When La₄H₈BrCl₃ (space group Pm) is calculated with r²SCAN+D3(BJ), the hole mass (harmonic mean over directions) is 0.521 m_e and the energy of mixing from LaH2Br and LaH2Cl in the R-3m structure is 0.561 meV/atom.

When the (001) surface of Ag3Te2 (space group P-421m) (15.4 Å film) is calculated with r²SCAN+SOC, the work function is 5.2 eV.

We ran r2SCAN meta-GGA on Te-site P (site 2 of 2) in Y₄SiSbTe₂ (space group P2/m) (doped with 8.33% phosphorus) and found that its lattice constant a is 7.468 Å, its lattice constant b is 4.296 Å, its lattice constant c is 7.509 Å, its mean distance from the doped site to its 6 nearest neighbours is 2.996 Å and its change in volume per atom is -0.871 %.

We ran BEEF-vdW on U₂Ni₂In(100) (space group P4/mbm) (7.4 Å thin film) and found that its density of states within about 0.2 eV of the Fermi level is 2.146 states/eV per atom, its spin polarisation near the Fermi level is 62.96 % and its largest spin moment on one atom is 2.761 μB.

We ran r2SCAN meta-GGA on the (001) surface of WMo2Si6 (space group Fmmm) (20.3 Å film) and found that its work function is 4.0 eV.

When Zn-site Mn in LiNbO3-type zinc metagermanate (sublattice concentration 1/8) is calculated with WC (remark: doubtful), the computed widest gap near the Fermi level is 0.809 eV.

Experiment gives MgCu2 (Fd-3m) a formation enthalpy of -38.09 kJ/mol (calorimetry). When MgCu₂ (space group P6₃/mmc) is calculated with MS-PBEl (remark: doubtful: it includes the strain energy of another functional's geometry), the formation energy is -0.2 eV/atom.

We ran r2SCAN meta-GGA on a neutral Pd-site vacancy (next to 12 Pd) in CaPd₇ (space group Fm3̄m) (supercell of 32 atoms) and found that its mean outward shift of the defect site's first shell of neighbours is -0.028 Å and its largest shift of a host atom is 0.028 Å.

When Li₂SrSe₂(112̄0) (space group P3̄m1) (12.9 Å thin film) is calculated with DFT-LDA, the ionization energy is 5.0 eV.

When Zn₄CdIn₃Ga₄ (space group I4mm) is calculated with r2SCAN meta-GGA (remark: doubtful), the energy of mixing from ZnInGa and ZnCdGa in the P4/nmm structure is 3.909 meV/atom.

When a thin film exposing the (001) face of ScHfAg (approximately 12 Å in thickness, {001}-oriented in the parent tetragonal frame, yttrium in place of the outermost scandium) is calculated with SOGGA, the work function is 3.6 eV.

We ran r2SCAN meta-GGA on Sr₂Mn₂O₅ (space group Pbam) (remark: not the ground state) and found that its computed gap between filled and empty levels is 0.181 eV.